DFT results

Calculations on S substituting for Cl (site 1 of 4) in CuAlCl4 in Pna21 (1 in 16) with HSE06 yield a calculated largest eigenvalue gap in the neighborhood of the Fermi level of 3.067 eV, a calculated occupied-unoccupied gap of 1.426 eV, a total spin moment per cell of 1 μB and a largest local spin magnetic moment μ<sub>spin</sub> of 0.363 μB. Measurements on undoped CuAlCl4 (P-42c) find an optical gap of 4.39 eV (powder, diffuse reflectance). Calculations on Sc<sub>6</sub>Y<sub>6</sub>ON<sub>11</sub> in C2, #5 (pair in the middle configuration) with mBEEF yield a calculated largest eigenvalue gap in the neighborhood of the Fermi level of 0.681 eV and a calculated occupied-unoccupied gap of 0.000 eV. Calculations on InBaLiCl<sub>6</sub> in P312, #149 with HSE06 yield a calculated largest eigenvalue gap in the neighborhood of the Fermi level of 5.175 eV and a calculated occupied-unoccupied gap of 5.175 eV. Calculations on Ta-site Re (Re<sub>Ta</sub>) in M'-type gadolinium tantalate (substitution level 1/4) with HSE06 (remark: doubtful) yield a calculated largest eigenvalue gap in the neighborhood of the Fermi level of 2.215 eV.